DFT results

HISS run on CuGeO3 (P21/c), (010) surface, 10.1 Å film finished: magnetization M = 0.20 Bohr magnetons per atom
PBEsol run on NdAsO4 (I41/a), (001) surface, 8.6 Å film finished: magnetization M = 0.50 Bohr magnetons per atom
HSE06 run on RhCo3Ni2 (P3m1), (11-20) surface, 3.8 Å film finished: magnetization M = 1.47 Bohr magnetons per atom
PBEsol run on V2Ti2C3 (001) (C2/m, monoclinic), 14.8 Å thick finished: magnetization M = 0.09 Bohr magnetons per atom
PBEsol run on Al2Pt3Ni3 (Fmmm, orthorhombic) finished: magnetization M = 0.13 Bohr magnetons per atom
HISS run on FeCo2B (Pnma) (remark: doubtful: the cells may be in different spin or electronic states, so their differences needn't come from the stated change) finished: magnetization M = 1.50 Bohr magnetons per atom
PBEsol run on Mn8N (Fm-3m), (111) surface, 16.5 Å film (remark: doubtful) finished: magnetization M = 0.20 Bohr magnetons per atom
r2SCAN run on TiNiSi-type CoMnSi finished: magnetization M = 1.32 Bohr magnetons per atom
r2SCAN run on Ir4Mn (001) (I4/m, tetragonal), 7.6 Å thick (remark: not the ground state) finished: magnetization M = 0.65 Bohr magnetons per atom
r2SCAN run on Fe3As (0001) (P6_3/mmc, hexagonal), 4.2 Å thick finished: magnetization M = 2.22 Bohr magnetons per atom
PBEsol run on Co7Nb2 (001) (C2/m, monoclinic), 17.5 Å thick finished: magnetization M = 0.71 Bohr magnetons per atom
EV93 run on Al5Cu2CoRh2 (010) (Amm2, orthorhombic), 4.2 Å thick finished: magnetization M = 0.01 Bohr magnetons per atom
LDA run on MoBiO4 (Pnc2) finished: magnetization M = 0.13 Bohr magnetons per atom
PBEsol run on VPt3 (P63/mmc) finished: magnetization M = 0.00 Bohr magnetons per atom [experiment: VPt3 (Pm-3m): saturation moment per atom 0.025 μB (4.2 K, high-field magnetization to 150 kOe)]
vdW-DF-C09 run on CoLaPO (100) (P4/nmm, tetragonal), 7.8 Å thick finished: magnetization M = 0.00 Bohr magnetons per atom
r2SCAN run on CoIr2Sc3 (010) (Cmmm, orthorhombic), 20.1 Å thick finished: magnetization M = 0.12 Bohr magnetons per atom